1. orthorhombic titanium cobalt copper carbide Ti8Co2CuC8 (Cmme): r²SCAN volume 10.4 Å³/atom
2. monoclinic barium manganese ruthenium hydride BaMnRuH6 (Cc): r²SCAN volume 11.4 Å³/atom
3. orthorhombic NiBi6Ca5O12Cl6 (Amm2), spin polarisation off: r2SCAN+rVV10 volume 18.0 Å³/atom
4. tetragonal molybdenum manganese boride Mo2MnB2 (P4/mbm): r²SCAN volume 10.7 Å³/atom
5. monoclinic NiSiO4 (Cm): r2SCAN+U volume 12.3 Å³/atom
6. orthorhombic thulium chromium germanide TmCrGe (Pnma): r²SCAN volume 19.5 Å³/atom
7. KBa5Hf4RuTcO18 (P2/m): HSE06 volume 13.8 Å³/atom
8. cubic lead molybdenum oxide PbMoO3 (Fd-3m): r2SCAN+U volume 14.3 Å³/atom
9. Bi-II: r2SCAN+rVV10 volume 33.2 Å³/atom; vs experiment: Bi (R-3m): volume = 35.39 Å³/atom (diffraction)
10. triclinic GaCuGeP3 (P-1): r2SCAN+rVV10 volume 18.8 Å³/atom
11. orthorhombic manganese ruthenium copper arsenide MnRuCu3As (Cmcm): r²SCAN volume 13.6 Å³/atom
12. In4C (I4/mmm): r²SCAN volume 25.9 Å³/atom